As measured, ZnS (F-43m) has a highest zone-centre phonon of 277 cm⁻¹ (Raman scattering at room temperature). Within GGA-PBE, zinc-blende ZnS (remark: without LO-TO splitting) is found to have a highest optical phonon frequency at Γ of 260 cm-1.

CsO3Cl in Pmn21 (+4.5% biaxial strain in the (100) plane) was studied in PET-OMAD-S+D3(BJ) (machine-learned potential), where its strain-induced change in total energy equals 6.167 meV/atom and its mean in-plane stress σ∥ (positive = tensile) equals 1.079 GPa.

Zn5CdS5Se in P3m1 was studied in MACE-MPA-0 (machine-learned potential), where its incompressibility equals 63 GPa.

Experimentally, GaF3 (R-3c) has a density of 4.47 g/cm³ (trigonal, heated in F2 at 630 C) and a = 5.012, c = 12.99 Å (293 K, diffraction). Within GGA-PBEsol, gallium fluoride in R-3c is found to have a theoretical density of 4.490 g/cm3, a mean NN distance of 1.901 Å, a cell length a of 4.970 Å, a length of lattice vector c of 13.15 Å and an average distance from the Ga site to its 6 nearest neighbors of 1.901 Å.

In the lab, KPb2Cl5 (P21/c) at ambient pressure shows a volume of 27.44 Å³/atom (diffraction). potassium lead chloride in I4/mcm (external pressure of 3 GPa) was studied in PET-OMAD-S (machine-learned potential), where its volume per atom equals 23.9 A^3/atom.

In3GaAl2N6 in P3m1 (+1.5% biaxial strain in the (10-10) plane) was studied in GGA-PBEsol, where its strain-induced change in total energy equals 5.180 meV/atom and its mean in-plane stress σ∥ (positive = tensile) equals 4.345 GPa.

In experiments on NbN (Fm-3m), the shear modulus is 165 GPa (Voigt average of elastic constants measured by neutron scattering), the Young's modulus is 360 GPa (cubic, 298 K), the C11 is 608 GPa (295 K, neutron scattering), the C12 is 134 GPa (295 K, neutron scattering) and the C44 is 117 GPa (295 K, neutron scattering). Within LDA, rock-salt niobium nitride is found to have an average vF of 9.123 10⁵ m/s, a G_VRH of 144.0 GPa, a polycrystalline Young's modulus (Hill) of 380.2 GPa, an elastic stiffness constant C11 of 755.8 GPa, an elastic stiffness constant C12 of 150.9 GPa and an elastic stiffness constant C44 of 83.13 GPa.

Within PBE+D3(BJ), Pt2S2SeTe in Cm (-3% uniaxial strain along [010]) is found to have a DOS within ~0.4 eV of EF of 0.253 states/eV per atom, a strain-induced change in total energy of 7.300 meV/atom and a σ (uniaxial, tension positive) of -3.848 GPa.

AuSb2GaTe5 in P-3m1 (P-3m1 site ordering, fraction of unlike pairs = 0%) was studied in LDA, where its computed VBM–CBM gap equals 0.00 eV.

As measured, unstrained WSi2 (I4/mmm) has a volume of 13.48 Å³/atom (diffraction). hexagonal WSi2 in P6222 (-3.6% biaxial strain in the (0001) plane) was studied in GGA-PBE, where its volume per atom equals 13.0 A^3/atom.

Within GGA-PBE, a sheet of MoReSe4 (on the lattice of MoReS4) is found to have a DOS within ~0.2 eV of EF of 0.380 states/eV per atom.

AlGa2As3 in I-4m2 was studied in GGA-PBEsol, where its formation energy from the elements equals -0.35 eV/atom.

Ca3HgO4 in P4/mmm was studied in HSE06@PBE, where its computed direct gap Eg,dir equals 2.340 eV.

CdPbSe2O6 in Pm was studied in PBE0@PBE, where its computed direct gap Eg,dir equals 4.966 eV.

In2GaAl3P6 in Cm (+2% uniaxial strain along [010], other dimensions held) was studied in GGA-PBEsol, where its mean NN distance equals 2.399 Å, its minimum first-shell coordination distance d_min of Ga equals 2.344 Å and its maximum distance from Ga to its first-shell neighbors equals 2.421 Å.

Within PBEsol+D3(BJ), Na2HCl in R-3m is found to have a lowest zone-center optical phonon frequency (negative if imaginary) of 150.3 cm-1.